DFT results

## rutile ZnF2 (P42/mnm)
MS2 results
calculated least direct gap: 3.70 eV
measured: band gap = 7.0 eV

## orthorhombic KV2O4(IO3)3 (Ima2, orthorhombic), at the r2SCAN geometry
HSE06 with spin-orbit coupling results
calculated least direct gap: 2.81 eV

## vacancy-ordered double perovskite rubidium hexabromotellurate, at the r2SCAN+rVV10 geometry
r2SCANh results
calculated least direct gap: 2.80 eV

## tetragonal Zn3P2S8 (P-4n2, tetragonal), at the r2SCAN geometry
HSE06 hybrid DFT results
calculated least direct gap: 3.46 eV
measured: band gap = 3.12 eV (optical)